## NiPS3 [C2/m]
PBE+D3(BJ) results
computed smallest direct gap: 0.736 eV
lab value: optical gap 1.8 eV (roughly, the onset of absorption above weak d–d peaks, between 10 and 400 K, by spectroscopic ellipsometry, on a single crystal)

## Cs2TeBrF6 [Fm-3m]
DFT-r2SCAN results
volume: 24.7 Å³ per atom

## FeNi2Pt [Pmmm]
DFT-PBE results
net magnetic moment: 1.09 μB per atom

## ordered HfS₀.₅Se₁.₅, two-dimensional crystal
MS2 results
ionization potential: 5.76 eV

## Ge4SSe3 [Pmc21], -1% uniaxial strain along [100]
rev-vdW-DF2 results
lattice constant a: 7.597 Å
lattice constant b: 4.413 Å
lattice constant c: 10.89 Å
density: 5.089 g/cm³
mean distance to the nearest neighbour: 2.524 Å
shortest distance from Se to its first shell of neighbours: 2.578 Å

## Cs2HBr [P4/mmm]
PET-MAD-S 1.6 (machine-learned potential) results
remark: without LO-TO splitting
highest zone-center phonon frequency: 469 cm⁻¹

## Ba2Hf2Se3Te3 [P-6m2]
MACE-MPA-0 (machine-learned potential) results
lowest optical phonon at the zone centre (negative if imaginary): -50.60 cm⁻¹

## Fe2Co3Ni3 [Fmmm], -1.5% uniaxial strain along [010]
DFT-PBEsol results
density of states within about 0.2 eV of the Fermi level: 0.855 states/eV per atom
spin polarisation near the Fermi level: -58.42 %
largest spin moment on one atom: 2.646 μB
energy relative to the unstrained cell: 1.235 meV/atom
uniaxial stress, positive in tension: -2.245 GPa

## ordered Sn₀.₂₅Ge₀.₇₅Se₀.₅Te₀.₅ [Pm], (001) plane strained biaxially by -1.5%, remaining dimensions unchanged
rev-vdW-DF2 results
remark: doubtful: the gap is so narrow that the bands may be crossed or inverted
computed smallest direct gap: 0.435 eV

## Ba₂LaTaO₆ [C2/m]
DFT-PBEsol results
volume: 16.0 Å³ per atom

## HfWS5 [I4mm], at 3 GPa
DFT-PBE results
density of states within about 0.2 eV of the Fermi level: 0.454 states/eV per atom

## ordered GeSe₀.₅Te₀.₅, two-dimensional crystal, +1% in-plane uniaxial strain perpendicular to the shortest lattice vector
LDA+SOC results
hole mass (harmonic mean over directions): 0.260 m_e

## ordered Mg₀.₂₅Cd₀.₂₅Hg₀.₅Se [Pmm2]
DFT-PBE results
formation energy: -0.59 eV per atom

## SiPH6F, sheet
PW91 results
mean electron effective mass: 0.55 electron masses

## Ni3Ag3In2 [Pm]
DFT-PBEsol results
density: 10.08 g/cm³
mean distance to the nearest neighbour: 2.659 Å
lattice constant a: 4.849 Å
lattice constant b: 4.461 Å
lattice constant c: 5.556 Å
β of the conventional cell: 91.69 °

## TiCu [P6̄m2]
EAM (force field) results
remark: doubtful: it relaxed to a cell whose proportions differ from the given one's by over 8%
shear modulus (Hill average): 33.44 GPa
Young's modulus (Hill average): 89.95 GPa
elastic constant C11: 137.1 GPa
elastic constant C12: 93.71 GPa
elastic constant C13: 55.80 GPa
elastic constant C33: 184.6 GPa
lab value: TiCu (amorphous): Young's modulus 98.1 GPa

## ordered Mg₀.₅Zn₀.₅Se [Cm], +1.6% (100) biaxial strain
DFT-r2SCAN results
lattice constant a: 7.013 Å
lattice constant b: 12.52 Å
lattice constant c: 6.801 Å
density: 4.132 g/cm³
mean distance to the nearest neighbour: 2.494 Å
shortest distance from Zn to its first shell of neighbours: 2.458 Å

## MgZn5S6 [R3]
BLYP results
volume: 22.1 Å³ per atom

## PbSnCl₄ [R3̄m]
r²SCAN+rVV10 results
hole mass (harmonic mean over directions): 2.208 m_e

## wurtzite InAs [P63mc], +1% biaxial strain in the (0001) plane
SevenNet-0 (machine-learned potential) results
volume: 30.0 Å³ per atom
lab value: unstrained InAs (F-43m): volume 27.79 Å³/atom (diffraction)

## Sr₂TiRuO₆ [I4/m], (100) plane strained biaxially by -3.6%, remaining dimensions unchanged
DFT-PBE results
remark: doubtful
net magnetic moment: 0.20 μB per atom

## Li₃Bi (trilithium bismuthide) [P6₃/mmc], [112̄0] axis strained uniaxially by +0.8%
DFT-PBEsol results
remark: doubtful
static dielectric constant: 14.1

## ZnSe (zinc monoselenide) [F4̄3m], in the unit cell of ZnS
HSE06@PBE results
computed smallest direct gap: 3.153 eV
lab value: unstrained ZnSe (wurtzite, P63mc): band gap 2.8 eV

## gamma-trigermanium tetranitride [Fd3̄m], -1.5% (001) biaxial strain
DFT-PBEsol results
volume: 9.8 Å³ per atom

## ordered Ge₁.₅Si₁.₅N₄ [R3], [0001] axis strained by +1.5%, remaining dimensions unchanged
mBJ results
computed smallest direct gap: 3.964 eV

## ordered Sc₀.₂₅Ga₀.₂₅Al₀.₅N [P3m1], -1.5% (0001) biaxial strain
GW (G0W0 from PBEsol) results
computed band gap: 4.35 eV

## Si₃GeSn₂ [Imm2]
DFT-PBE results
volume: 25.6 Å³ per atom

## ordered Mg₀.₂₅Cd₀.₂₅Hg₀.₅S [Pmm2], in the unit cell of MgCdHg₂Se₄
DFT-r2SCAN results
computed smallest direct gap: 0.762 eV

## ordered Si₀.₅Ge₀.₅ [C2/m], -1.5% (100) biaxial strain
DFT-PBE results
mean electron effective mass: 0.28 electron masses

## NbW₃S₄Se₄ [Pm]
r²SCAN+D3(BJ) results
formation energy: -0.87 eV per atom

## CaY6Au [P-6m2]
DFT-r2SCAN results
volume: 30.3 Å³ per atom

## RhNiAl2 [P4/mmm], at 6 GPa
RPBE results
density of states within about 0.2 eV of the Fermi level: 0.421 states/eV per atom
mean Fermi velocity: 4.746 10⁵ m/s